Simulation summary

Zr2TiN3 in Immm, No. 71 by MACE-MPA-0 (machine-learned potential) => volume 11.5 Å³ per atom
NiGe in P213 by HSE12s => volume 12.6 Å³ per atom; vs experiment: NiGe (Pnma): volume 13.40 Å³/atom (diffraction)